C6H5CuOS (P212121): theory against experiment

### Volume
| source | value | notes |
|---|---|---|
| lab | 10.59 Å³/atom | diffraction |
| r2SCAN+rVV10 | 10.12 Å³/atom | calculated |